Simulation summary

zircon LuO₄V, ε_[110] = +0.5%, uniaxial | DD-PBE0 | calculated smallest valence-to-conduction band gap at the same k-point: 4.941 eV [expt.: LuO4V (I41/amd): optical gap = 3.76 eV (at an unstated temperature, by optical absorption, on a single crystal)]